monoclinic Pt₂SSe₃ (Pm, monoclinic) | GFN1-xTB (tight binding) (remark: doubtful: it relaxed to a cell whose proportions differ from the given one's by over 8%) | volume 19.1 Å³ per atom
orthorhombic Mn₁₃Y₄B₄ (Cmmm, orthorhombic) | DFT (PBE) | magnetic moment 1.07 μB per atom
orthorhombic Ni₃Pt₅ (Cmm2, orthorhombic), (100) in-plane biaxial strain of +1% | MACE-MPA-0 (machine-learned potential) | volume 14.3 Å³ per atom
cubic potassium tantalate (KTaO₃) (Pm3̄m, cubic), -1.5% uniaxial strain parallel to [110] | HSE06@PBE | theoretical smallest direct gap 4.492 eV; vs expt.: unstrained KTaO3 (Pm-3m): smallest direct gap = 4.15 eV (295 K, spectroscopic ellipsometry)